Calculated properties

WP<sub>2</sub> (tungsten diphosphide) (space group Cmc2<sub>1</sub>, #36) by r2SCAN meta-GGA (remark: without LO-TO splitting) => highest zone-center phonon frequency 545 cm-1; vs measured: highest zone-centre phonon 550 cm⁻¹ (single crystal, Raman scattering)
BGaTi (space group P-6m2, #187), under biaxial strain of +0.5% in the (0001) plane by r2SCAN meta-GGA => density of states within about 0.2 eV of the Fermi level 0.150 states/eV per atom, mean Fermi velocity 3.170 10⁵ m/s, energy relative to the unstrained cell 0.873 meV/atom, mean in-plane stress, positive in tension 2.209 GPa
rock-salt InN (space group Fm-3m), +4.5% shear strain between [110] and [001] by r2SCAN meta-GGA => computed band gap 0.3 eV; vs measured: unstrained InN (P63mc): band gap 0.7 eV (approximate)
Sr2AsCl (space group R-3m) by r2SCAN meta-GGA => lowest optical phonon at the zone centre (negative if imaginary) 85.85 cm⁻¹, mean electronic relative permittivity 5.025, long-wavelength refractive index (mean over directions) 2.242
GeSiSn (space group P-3m1, #164) by DFT (PBEsol) => density of states within about 0.2 eV of the Fermi level 0.058 states/eV per atom
AsN<sub>3</sub>Nb<sub>3</sub>Ta (space group Pmm2, #25) by OFR2 => density of states within about 0.2 eV of the Fermi level 0.435 states/eV per atom
ordered Pb2Te2Se0.5S0.5 (space group P2/m, no. 10) by HISS => computed band gap 0.0 eV
LaNb2Ru3 (space group P4/mmm), +1.6% biaxial strain in the (100) plane by r²SCAN+SOC => volume 18 Å³/atom
AgCs<sub>2</sub>F<sub>6</sub>Rh (space group Fm-3m, #225) by DFT (PBEsol) => shear modulus (Hill average) 16.36 GPa, Young's modulus (Hill average) 44.42 GPa, elastic constant C11 74.14 GPa, elastic constant C12 41.07 GPa, elastic constant C44 16.24 GPa
C<sub>3</sub>N<sub>2</sub>V<sub>6</sub> (space group C2/m, #12), cell parameters taken from Ti<sub>6</sub>C<sub>3</sub>N<sub>2</sub> by PBEsol+DMFT => largest lasting moment of a d shell in the paramagnet 0.238 μB, largest instantaneous moment of a d shell 1.803 μB, mass enhancement of the quasiparticles 1.309
AlGa<sub>2</sub>P<sub>2</sub>Sb (space group P3m1, #156), at 1.5 gigapascals by HSEsol => computed smallest direct gap 0.530 eV
NiRu<sub>2</sub>W (space group P4/mmm, #123) by HSE06 hybrid DFT => bulk modulus 326 GPa